First-principles data

Formula	Space group	Case	Theory	V/N [A^3/atom]	expt.
In$_{4}$GaBN$_{6}$	Cm	-	GFN1-xTB (tight binding)	14.1	-
Hg$_{2}$MgTe$_{3}$	P3m1	-	AM05	35.5	-
CO2	C2/c	-	GGA-PBEsol	7.7	CO2 (Pa-3): volume = 14.82 Å³/atom (150 K, diffraction)
WMo$_{3}$Te$_{8}$	Pmm2	-2% isotropic strain within the (010) plane	rev-vdW-DF2	24.9	-
In$_{2}$GaAlAs$_{4}$	Cm	-	GGA-PBE	26.7	-
Mo2S3Se	P3m1	-	PBE+D3(BJ)	17.8	-
Co$_{6}$ZrSiGe$_{5}$	P6mm	-3% isotropic strain within the (0001) plane	GGA-PBEsol	12.0	-
Na₂AgMnF₆	Fm-3m, no. 225	-	GGA-PBEsol	14.8	-